Simulation summary

1. Mn5B3 in I4/mcm, tetragonal: DFT-r2SCAN atomic volume 9.1 A^3/atom
2. Sc2ZrN3 in Immm, interstitial B: DFT-r2SCAN change in total cell magnetisation on addition of one boron atom 0.00 μ_B
3. In5NiGd in P4/mmm, tetragonal: r²SCAN, at 300 K with vibrations equilibrium volume at 300 K (r2SCAN + phonons) 22.80 A^3/atom
4. BaDy2O4 in Pnma: GW (G0W0@r²SCAN) (remark: 4f levels left out) calculated bandgap 5.41 eV
5. Ir2Ba3O9 in R-3m, rhombohedral: DFT-r2SCAN largest atomic magnetic moment 0.92 μ_B, magnetic polarization J 0.00 T, lowest energy among non-FM spin configurations, referenced to FM -139 meV per magnetic atom
6. Mo5SrO8 in P2_1/c, monoclinic: DFT-r2SCAN E_form -2.17 eV per atom
7. Cu3Ir in R-3m, rhombohedral: DFT-r2SCAN G 86 GPa, Young's modulus 227 GPa
8. Sc5Y3O12 in Ia-3d, cubic: DFT-r2SCAN atomic volume 13.0 A^3/atom
9. Ho6OsO12 in R-3: r²SCAN+rVV10 electron effective mass for density of states calculations 3.94 m₀, valence-band DOS effective mass 4.09 m₀, minimum energy separation to the next conduction band for states near the CBM 3.94 eV, electron effective mass in the lightest direction 4.43 m₀, m*_e along the heaviest axis 5.65 m₀, splitting between the spin-up and spin-down conduction band minima 0.61 eV
10. Au6MgSc5 in Immm, orthorhombic: r²SCAN+rVV10 G 41 GPa, Young's modulus 109 GPa
11. Zr4CoBi2 in I4/mcm: r²SCAN+rVV10 E_form -0.43 eV per atom
12. BSe in C2/m: HSE06+D3 atomic volume 15.8 A^3/atom
13. HfLaF7 in P2_1, monoclinic: DD-RSH-CAM with spin-orbit coupling calculated E_g^dir − E_g (DD-RSH-CAM) 0.01 eV
14. VZr7Pb8O24 in Pm-3m, cubic: r²SCANh (remark: the magnetic order is undecided) magnetic moment per atom 0.03 Bohr magnetons per atom
15. Ta2VC3 in C2/m: DFT-r2SCAN largest atomic magnetic moment 0.83 μ_B, magnetic polarization J 0.00 T, magnitude of the spin polarization at the Fermi level 0.00 %, lowest energy among non-FM spin configurations, referenced to FM -27 meV per magnetic atom
16. BaPd2Zn2 in Fddd, neutral Zn vacancy: DFT-r2SCAN M_tot(with vacancy) − M_tot(pristine) 0.00 μ_B
17. HgCaO2 in R-3m, rhombohedral: an optimally tuned hybrid (PBE-based, with a spin-orbit correction) calculated energy difference ΔE_g between the smallest direct and fundamental band gaps using the optimally tuned (OT) hybrid 0.45 eV
18. MgZrO3 in R-3: DFT-r2SCAN r2SCAN electronic dielectric constant 3.86
19. RhAcSr in Pmmn, orthorhombic, neutral vacant Sr site (Va_Sr): DFT-r2SCAN M_tot(with vacancy) − M_tot(pristine) 0.00 μ_B
20. Ga3Cu3Te4Se2 in C2, monoclinic: DD-r²SCANH with spin-orbit coupling calculated bandgap 1.05 eV
21. Zr4HfC4 in I4/m, tetragonal: DFT-r2SCAN elongation of the equilibrium morphology 1, Wulff shape flatness 1.1, proportion of the equilibrium particle surface occupied by the dominant facet type 57 %, Wulff-averaged surface energy 1.901 J/m^2, energy of formation of a 5 nm nanocrystal -0.689 eV per atom, Wulff crystal sphericity 0.84
22. Co2Fe8Ge in C2/m, monoclinic: DFT-r2SCAN largest atomic magnetic moment 2.86 μ_B, magnetic polarization J 2.24 T, magnitude of the spin polarization at the Fermi level 34 %, lowest energy among non-FM spin configurations, referenced to FM 62 meV per magnetic atom
23. Ni2CaGe2 in I4/mmm, tetragonal: DFT-r2SCAN magnetic moment per atom 0.00 Bohr magnetons per atom
24. (110) RhNb surface in P4/mmm, tetragonal: DFT-r2SCAN surface energy γ 2.62 J/m^2
25. InBi2S4 in R-3m, rhombohedral: r²SCAN+rVV10 density 6.26 g/cm^3, energy relative to the most stable decomposition products 125 meV atom⁻¹, atomisation energy per atom 3.29 eV per atom, Fermi-level density of states 0.67 per eV per atom
26. V2Te2O9 in Fdd2, orthorhombic: DFT-HSE06 calculated E_g^dir 3.50 eV, calculated band-gap energy (incl. SOC) 3.50 eV [experiment: optical gap = 2.0 eV (roughly, from the cutoff near 620 nm, at an unstated temperature, by optical transmission, on a single crystal)]
27. MgY3 in P6_3/mmc, hexagonal: DFT-r2SCAN G 26 GPa, Young's modulus 64 GPa
28. Ba2SrV2O8 in R3m: DFT-HSE06 calculated E_g^dir 5.50 eV
29. IrNiZr in P6_3/mmc, hexagonal: DFT-r2SCAN density 12.66 g/cm^3, energy relative to the most stable decomposition products -11 meV atom⁻¹, atomisation energy per atom 6.53 eV per atom, Fermi-level density of states 0.53 per eV per atom
30. (103) Al2Ir3Ta surface in P4/mmm, tetragonal: learned potential, on a structure that it relaxed and DFT didn't E_ads of CO (MLIP energy and geometry, no DFT relaxation) -1.89 eV
31. Th2C in R-3m, rhombohedral: r²SCAN+D4 magnetic moment per atom 0.05 Bohr magnetons per atom
32. Ti7HfBa8O24 in I4mm, tetragonal: DFT-r2SCAN density 6.31 g/cm^3, energy relative to the most stable decomposition products 6 meV atom⁻¹, atomisation energy per atom 6.52 eV per atom